Computed values

formula, space group, system, functional, remark, average volume per atom [A^3/atom], lab value
Sc2N, "P63mc, No. 186", +3.6% biaxial strain in the (11-20) plane, DFT (LDA), -, 16.1, -
YPtAuAg, "I-4m2, No. 119", +1% uniaxial strain along [001], DFT (LDA), -, 17.7, -
SrMgAuSiGe, "C2221, No. 20", -, DFT (r2SCAN), -, 21.1, -
LiGeF3, "R3m, No. 160", -, DFT (PBEsol), -, 13.3, -
CsLi2Cl2I, "P21/m, No. 11", -, r2SCAN+SOC, -, 31.7, -
rutile-type RuO2, -, -, MS1, -, 10.5, volume 10.45 Å³/atom (diffraction)
Hf2W3CN4, "P3m1, No. 156", -, DFT (PBEsol), -, 10.7, -
HfTiN2, "Pmmn, No. 59", -, DFT (r2SCAN), -, 10.6, -
ZrRhPdAg, "Pmmm, No. 47", -, DFT (r2SCAN), -, 16.3, -
GaAl4P5, "R3m, No. 160", -, GAM, -, 20.5, -
GaSb4P2As3, "I-4m2, No. 119", -, DFT (r2SCAN), -, 27.9, -
V5Pd, "Cmmm, No. 65", -, rev-vdW-DF2, -, 13.4, -
CsCuS, "Cmcm, No. 63", +2.4% uniaxial strain along [010], DFT (r2SCAN), -, 34.0, -
Mg2EuAs2, "P-3m1, No. 164", -, DFT (PBEsol), -, 23.4, -
Hg2Sn2BiAs3, C2, -, DFT (r2SCAN), -, 30.5, -
KErS2, "R-3m, No. 166", -, HSEsol, not the ground state, 24.8, "volume 25.17 Å³/atom (296 K, diffraction)"
Pt4Pd6LiAg, "I4/mmm, No. 139", -, MACE-MPA-0 (machine-learned potential), -, 15.5, -
ZrCu2Sn2, "I4/mmm, No. 139", -, DFT (r2SCAN), -, 18.9, -
Ca4AsPF2, "Pmm2, No. 25", -, MS0, -, 22.2, -
LaHTeS, "Pm, No. 6", -, DFT (r2SCAN), -, 26.6, -
B4N2PAs, "R3m, No. 160", -, hybrid DFT (HSE06), -, 9.1, -
Ca2HfZrN4, P2/m, -, MS-PBEl, -, 13.3, -
LaSc2In3, "P4/mmm, No. 123", -, DFT (PBEsol), -, 24.1, -
Na2BiInTe4, "P2/m, No. 10", -, SevenNet-0 (machine-learned potential), -, 32.4, -